Simulation summary

Crystal, Symmetry, System, experiment, Theory, Result
Ba2Be2ZrO6, C2/m, (0 0 1) surface plane, -, the study of adsorption in HSE06+D4 (starting from r2SCAN's structures), HSE06+D4 adsorption energy of fluorine 1.20 eV
T′-phase lanthanum cuprate, -, -, "La2CuO4 (orthorhombic, Cmce): bulk modulus = 150 GPa (powder, energy-dispersive synchrotron X-ray diffraction)", r2SCAN+U+rVV10, bulk modulus B0 143 GPa
ZnCr2O4 (zinc chromite), Fd-3m, -, "volume = 10.32 Å³/atom (298 K, diffraction)", r2SCAN meta-GGA, volume per atom 10.3 Å3/atom
AgB3O5, Pna21, -, -, GLLB-SC, theoretical difference between the direct and fundamental band gaps (GLLB-SC) 0.00 eV